Calculated properties

According to PET-OMAD-S (machine-learned potential), CHf5N4 [R-3m] has a volume per atom of 11.5 A^3/atom.
At the rev-vdW-DF2 level, CrSSe [P3m1] shows a volume per atom of 18.3 A^3/atom.
At the SevenNet-0 (machine-learned potential) level, ordered Ga0.5Al0.5P [R3m] shows a volume per atom of 20.9 A^3/atom.
At the MACE-MPA-0 (machine-learned potential) level, R8 germanium (ε_biax = +2.4% in the (0001) plane) shows a volume per atom of 22.1 A^3/atom. Measurements on unstrained Ge (Fd-3m) find a volume of 22.63 Å³/atom (diffraction).
According to r2SCAN, CGeSiSn [P3m1] has a volume per atom of 18.5 A^3/atom.
According to MACE-MPA-0 (machine-learned potential), AuO7P2Sb [C2] has a volume per atom of 14.1 A^3/atom.
At the PBEsol level, zinc germanium dinitride (ZnGeN2) [R3m] (under 12 GPa pressure) shows a volume per atom of 10.8 A^3/atom. In experiments on ZnGeN2 (Pna21) at ambient pressure, the volume is 11.40 Å³/atom (diffraction).
According to PET-OMat-S (machine-learned potential), AlAsGaN [Pm] has a volume per atom of 16.5 A^3/atom.